Computed values

crystal	space group	method	remark	calculated bandgap [eV]	measured
BeAlGeN3	P21	HSEsol	-	5.31	-
ordered Tl3CdBr1.5Cl3.5	Pm	G0W0 with spin-orbit coupling	-	3.74	-
As2 Ga1 Na1 Sr3 Te2	P2_1/c	r2SCAN+rVV10	-	1.50	-
Cu1 I12 K5 Pb3	P1	HSEsol	-	3.24	-
Ti2WO7	P21/m	HSE	-	2.96	-
Ca1 O3 Si1	Cmcm	HSE	-	6.47	-
As2 Cu5 Na1 S8	Pm	HSE	-	0.99	-
Ge2 Ni1 O6	P4_2/mnm	HSE	-	1.66	-
B2 C1 S2 Zr3	P3m1	r²SCAN	-	0.00	-
O1 Te1 Th1	P4/nmm	r2SCAN+rVV10	-	0.59	optical gap = 1.45 eV (at an unstated temperature, by optical absorption, on a single crystal)
Cu6 Ga1 Pt1	Fm-3m	r²SCAN	-	0.00	-
orthorhombic MgSiN2	Pna21	DD-r2SCANH	-	6.60	band gap = 5.6 eV (X-ray emission and absorption)
O4 Pr2 Zn1	P4_2/ncm	HSEsol	4f levels left out	2.79	-
Bi1 Ge11 Sc16	P-4	r²SCAN	-	0.00	-
Li2Ba3(O2)4	C2/c	HSE	-	4.08	-
O1 Se1 Zr1	P2_13	DD-r2SCANH with spin-orbit coupling	-	2.95	-
HgZn2Si3As6	C2	DD-RSH-CAM with spin-orbit coupling	-	1.55	-
Ni2 P2 Tm1	I4/mmm	r²SCAN	4f levels left out	0.00	-
Al1 Cu1 Ga1 Li1 S4	I-4	r2SCAN+rVV10	-	2.58	-
As3 Cs1 In2 Zn1	P4_2/mmc	G0W0 with spin-orbit coupling	-	0.35	-
ordered Rb0.5K0.5CuSe	P-3m1	HSE	-	1.27	-
As1 In3 Se3	Pm	HSE	-	1.07	-
C7 Y4	P2_1/c	HSE	-	1.18	-
ordered Ba0.25Sr2.75Fe2O6	Cm	r2SCAN+U	-	2.30	-
Gd1 Ge28 Na1 Se24 Te6	P1	r²SCAN	-	0.76	-
Al4 As6 Ga3 Sb1	Imm2	HSE	-	1.38	-
As1 Hf3 Si4 Te1	Amm2	r²SCAN	-	0.00	-
Al1 Li1 Nb2 O12 Ta2	C2/m	HSE	-	4.16	-
Be1 C1 N2	Cmc2_1	GW (G₀W₀@r2SCAN)	-	2.43	-
Br2 Cl1 Cs1 Rb2	I4/mmm	HSE	-	5.62	-
O4 Rh1 Ta1	P2/c	HSEsol	-	2.94	-
Cd9 Se2 Te7	P-4m2	HSE	-	1.32	-